First-principles data

[DFT-PBE] NbSnS4, sheet: lattice constant a = 3.555 Å, lattice constant b = 6.519 Å, mean distance to the nearest neighbour = 2.508 Å, height between the outermost atoms = 2.895 Å, mean distance from Sn to its 6 nearest neighbours = 2.626 Å
[DFT (r2SCAN)] Pt3PdGe2Si2 (Pm, monoclinic), Al on the Ge site (next to 2 Ge, 2 Pd and 4 Pt), Al doping level: 25%: lattice constant a = 5.640 Å, lattice constant b = 3.616 Å, lattice constant c = 6.112 Å, mean distance from the doped site to its 8 nearest neighbours = 2.659 Å, change in volume per atom = -0.960 %
[DFT (LDA)] W2MoSi6 (C222, orthorhombic), Ta on the Mo site, 1 in every 4 substituted: lattice constant a = 4.578 Å, lattice constant b = 7.924 Å, lattice constant c = 6.533 Å, mean distance from the doped site to its 10 nearest neighbours = 2.615 Å, change in volume per atom = 0.615 %
[DFT (r2SCAN)] LiPtAl2 (Fm-3m): lattice constant a = 6.042 Å [experimental value: a = 5.991 Å (diffraction)]
[PBE+D3(BJ)] Ti2ZrS6 (P-3m1, trigonal), Bi on the Zr site, 1 in every 4 substituted: lattice constant a = 3.496 Å, mean distance from the doped site to its 6 nearest neighbours = 2.656 Å, change in volume per atom = 1.695 %
[PBE+D3(BJ)] HfTiS2Se2 (P2/m): lattice constant a = 5.826 Å, lattice constant b = 3.545 Å, lattice constant c = 6.143 Å, density = 5.870 g/cm³, mean distance to the nearest neighbour = 2.495 Å, β of the conventional cell = 91.14 °
[rev-vdW-DF2] Ni2SbPS6 (P31m, trigonal): lattice constant a = 5.934 Å, lattice constant c = 6.227 Å
[DFT (r2SCAN)] YIn3N4 (Pm-3m, cubic), C on the N site (next to 6 In), C doping level: 6.25%: lattice constant a = 4.742 Å, mean distance from the doped site to its 6 nearest neighbours = 2.371 Å, change in volume per atom = 0.615 %
[DFT-PBEsol] HfPt2Se5Te (Cm, monoclinic): lattice constant a = 18.69 Å, lattice constant b = 3.742 Å, lattice constant c = 5.984 Å, density = 8.661 g/cm³, mean distance to the nearest neighbour = 2.543 Å, β of the conventional cell = 90.98 °
[DFT-PBEsol] In3AlN4 (P3m1, trigonal), C on the N site (site 3 of 4), C doping level: 25%: lattice constant a = 3.402 Å, lattice constant c = 11.50 Å, mean distance from the doped site to its 4 nearest neighbours = 2.187 Å, change in volume per atom = 1.413 %
[DFT-PBEsol] MgGePb2N4 (I-4), In substituting for Ge, 1 in 4: lattice constant a = 5.101 Å, lattice constant c = 9.524 Å, mean distance from the doped site to its 4 nearest neighbours = 2.157 Å, change in volume per atom = 1.872 %
[DFT-PBEsol] TaNb3N4 (P-6m2, hexagonal): lattice constant a = 2.932 Å, lattice constant c = 11.44 Å
[DFT (r2SCAN)] HfZrN2 (C2/m, monoclinic), C on the N site (next to 2 Hf and 4 Zr), C doping level: 6.25%: lattice constant a = 10.67 Å, lattice constant b = 3.216 Å, lattice constant c = 5.612 Å, mean distance from the doped site to its 6 nearest neighbours = 2.260 Å, change in volume per atom = 0.557 %
[DFT (r2SCAN)] YGa2N3 (P3m1, trigonal), Zn on the Ga site (site 2 of 2), 1 in every 8 substituted: lattice constant a = 3.359 Å, lattice constant c = 8.343 Å, mean distance from the doped site to its 4 nearest neighbours = 2.074 Å, change in volume per atom = 0.512 %
[DFT (r2SCAN)] thallium arsenic selenide (R3m, rhombohedral): lattice constant a = 10.08 Å, lattice constant c = 7.191 Å, density = 7.284 g/cm³, mean distance to the nearest neighbour = 2.733 Å, mean distance from Se to its nearest neighbour = 2.402 Å [experimental value: a = 9.87, c = 7.094 Å (diffraction), density = 7.7 g/cm³]
[DFT-PBEsol] Be4HfTi3Si4 (P2/m, monoclinic), Ta on the Ti site (site 3 of 3), 1 in every 6 substituted: lattice constant a = 6.343 Å, lattice constant b = 3.663 Å, lattice constant c = 6.615 Å, mean distance from the doped site to its 12 nearest neighbours = 2.671 Å, change in volume per atom = 0.224 %
[DFT-PBEsol] PtAu (R-3m, rhombohedral): lattice constant a = 2.808 Å, lattice constant c = 13.99 Å, density = 20.45 g/cm³, mean distance to the nearest neighbour = 2.808 Å, shortest distance between two atoms = 2.808 Å
[DFT-PBE] MgZnO2 (P3m1, trigonal), Ag on the Mg site (site 3 of 3), Ag doping level: 16.7%: lattice constant a = 3.300 Å, lattice constant c = 16.00 Å, mean distance from the doped site to its 4 nearest neighbours = 2.214 Å, change in volume per atom = 2.372 %
[DFT-PBEsol] BaSr2Ti3O9 (P-3m1, trigonal), Sc on the Ti site (site 2 of 2), 1 in every 6 substituted: lattice constant a = 5.591 Å, lattice constant c = 6.839 Å, mean distance from the doped site to its 6 nearest neighbours = 2.055 Å, change in volume per atom = 2.589 %
[DFT-PBE] Hf3InN4 (Pm-3m, cubic), C on the N site (next to 6 Hf), 1 in every 16 substituted: lattice constant a = 4.614 Å, mean distance from the doped site to its 6 nearest neighbours = 2.272 Å, change in volume per atom = 0.472 %
[DFT-PBEsol] RuNiAl2 (P4/mmm, tetragonal), Fe on the Ni site, Fe doping level: 12.5%: lattice constant a = 2.960 Å, lattice constant c = 5.709 Å, mean distance from the doped site to its 14 nearest neighbours = 2.686 Å, change in volume per atom = -0.173 %
[DFT (r2SCAN)] Ti5SiN8 (I-4): lattice constant a = 7.008 Å, lattice constant c = 6.930 Å
[DFT-PBE] Y2GeSiO7 (Cm, monoclinic): lattice constant a = 6.984 Å, lattice constant b = 9.151 Å, lattice constant c = 4.907 Å
[DFT (r2SCAN)] Pt8In2As (P4/mmm, tetragonal): lattice constant a = 4.011 Å, lattice constant c = 11.20 Å [experimental value: a = 3.987, c = 11.079 Å (tetragonal)]
[DFT-PBEsol] TiMoP (Pmn21, orthorhombic): lattice constant a = 3.302 Å, lattice constant b = 6.510 Å, lattice constant c = 7.821 Å
[DFT-PBE] Fe2Ni (P-3m1, trigonal), Zn on the Fe site, 1 in every 18 substituted: lattice constant a = 4.042 Å, lattice constant c = 2.476 Å, mean distance from the doped site to its 8 nearest neighbours = 2.500 Å, change in volume per atom = 0.497 %
[DFT-PBEsol] Pr2InGe2 (P4/mbm): lattice constant a = 7.320 Å, lattice constant c = 4.376 Å, density = 7.675 g/cm³, mean distance to the nearest neighbour = 2.798 Å, mean distance from In to its 4 nearest neighbours = 2.909 Å [experimental value: a = 7.532, c = 4.347 Å (X-ray diffraction)]
[DFT-PBE] bcc iron, substitutional Mn impurity, 1 in every 32 substituted: lattice constant a = 2.830 Å, mean distance from the doped site to its 8 nearest neighbours = 2.437 Å, change in volume per atom = -0.059 %
[DFT-PBEsol] baddeleyite (zirconium dioxide): lattice constant a = 5.131 Å, lattice constant b = 5.215 Å, lattice constant c = 5.297 Å, density = 5.856 g/cm³, mean distance to the nearest neighbour = 2.084 Å, β of the conventional cell = 99.58 ° [experimental value: a = 5.147, b = 5.205, c = 5.319 Å (powder XRD, on the paper's own axes), density = 5.68 g/cm³ (α)]
[DFT-PBE] Co4Al3Fe (Im-3m), Cr substituting for Fe, 1 in 4: lattice constant a = 5.700 Å, mean distance from the doped site to its 8 nearest neighbours = 2.476 Å, change in volume per atom = 0.042 %
[r2SCAN+D3(BJ)] TaMoS2Se2 (P-6m2), P substituting for S, 1 in 8: lattice constant a = 3.320 Å, lattice constant c = 12.54 Å, mean distance from the doped site to its 3 nearest neighbours = 2.446 Å, change in volume per atom = 0.141 %
[DFT-PBEsol] GaAl6 (C2/m): lattice constant a = 9.439 Å, lattice constant b = 2.859 Å, lattice constant c = 8.559 Å, density = 3.345 g/cm³, mean distance to the nearest neighbour = 2.837 Å, β of the conventional cell = 95.49 °